{"formula": "PtI2", "sg": "C2/m", "xc": "r2SCAN+D4", "V/N [A^3/atom]": 35}
{"formula": "SbTeI", "sg": "C2/m", "xc": "rev-vdW-DF2", "V/N [A^3/atom]": 35, "measured": "volume = 34.63 Å³/atom (diffraction)"}
{"formula": "GaSbO4", "sg": "P21212", "xc": "DFT-HSE06", "V/N [A^3/atom]": 11}
{"formula": "BaNO2Cl", "sg": "Pmmn", "xc": "r2SCAN+rVV10", "V/N [A^3/atom]": 19}
{"formula": "Pt3IrSr4", "sg": "Pmma", "xc": "r2SCAN+rVV10", "V/N [A^3/atom]": 27}
{"formula": "MgSnS3", "sg": "R-3", "xc": "r2SCAN+rVV10", "V/N [A^3/atom]": 21}
{"formula": "Ruddlesden-Popper Ba2PbO4", "sg": "I4/mmm", "xc": "DFT-HSE06", "V/N [A^3/atom]": 18, "measured": "volume = 17.44 Å³/atom (diffraction)"}
{"formula": "BiHgNa", "sg": "F-43m", "xc": "DFT-r2SCAN", "V/N [A^3/atom]": 29}